Computed values

Ta₂PtPd (Cmmm) was studied in PBEsol, where its Poisson's ratio (Hill average) equals 0.313, its longitudinal speed of sound in a polycrystal equals 4.760 km/s, its transverse speed of sound in a polycrystal equals 2.484 km/s and its elastic Debye temperature equals 329.5 K.
Within mBEEF, WVS₂Se₂ (P3m1) (remark: doubtful: it includes the strain energy of another functional's geometry) is found to have a formation energy of -0.7 eV per atom.
Li5Se (P-62m) was studied in r²SCAN, where its density of states within about 0.2 eV of the Fermi level equals 0.353 states/eV per atom, its Drude plasma energy (mean over directions) equals 2.791 eV, its Drude plasma energy (in the basal plane) equals 2.825 eV, its Drude plasma energy (along c) equals 2.721 eV, its resistivity times mean free path, ρλ (mean over directions) equals 24.68 10⁻¹⁶ Ω m² and its resistivity times mean free path, ρλ (in the basal plane) equals 23.80 10⁻¹⁶ Ω m².
Within r²SCAN, LaHf₂Ga₂ (I4/mmm) is found to have a density of 9.044 g/cm³, a mean distance to the nearest neighbour of 2.818 Å, a lattice constant a of 4.358 Å, a lattice constant c of 12.29 Å and a mean distance from the Hf site to its 8 nearest neighbours of 2.952 Å.
As measured, GaSe (P63mc) has a band gap of 2.3 eV (film, 3 layers, 77 K, scanning tunnelling spectroscopy). 4H-gallium monoselenide (-2% uniaxial strain along [11-20]) was studied in HSE06+D3(BJ), where its computed smallest direct gap equals 2.066 eV.
Within r²SCAN, SnSi₂Ge₂O₉ (C2) is found to have a mean electron effective mass of 1.76 electron masses.
Al₃NAs₂ (I4̄m2) was studied in LDA, where its volume equals 17 Å³ per atom.
chromium monogermanide (P2₁3) was studied in rev-vdW-DF2+SOC, where its net magnetic moment equals 0.5 μB per atom.
RhCuAl₂ (P6₃mc) was studied in PBEsol (remark: without LO-TO splitting), where its highest zone-center phonon frequency equals 372 cm⁻¹.
CsSiS₃ (P1̄) was studied in mTASK, where its computed smallest direct gap equals 3.997 eV.
As measured, Mg3BN3 (tetragonal, high-pressure phase) has a density of 2.8 g/cm³ (calculated from lattice parameters). magnesium boronitride (P4/mmm) (at 5 GPa) was studied in r²SCAN, where its lattice constant a equals 3.038 Å, its lattice constant c equals 7.758 Å, its density equals 2.916 g/cm³, its mean distance to the nearest neighbour equals 1.735 Å, its shortest distance from Mg to its first shell of neighbours equals 1.997 Å and its longest distance from Mg to its first shell of neighbours equals 2.217 Å.
Sc₂PtGa₃ (P3m1) was studied in PBEsol, where its formation energy equals -0.8 eV per atom.
HfZrMoAu (P4mm) was studied in r²SCAN, where its resistivity from phonons at 300 K (in the basal plane) equals 27.56 μΩ cm, its resistivity from phonons at 300 K (along c) equals 22.77 μΩ cm, its electron-phonon coupling constant λ equals 0.546 and its electrons' mean free path at 300 K equals 4.885 nm.
Within PBEsol, BaSrBi₂O₂Se₃ (Cm) is found to have a bulk modulus of 43 GPa.
Measurements on MgSiO3 (Pbca) find a volume of 10.43 Å³/atom (diffraction). Within AFQMC, magnesium metasilicate (Pm3̄m) is found to have a volume of 9 Å³ per atom.
Within MS-B86bl, PbHg2ZnTe4 (P-4m2) is found to have a volume of 37 Å³ per atom.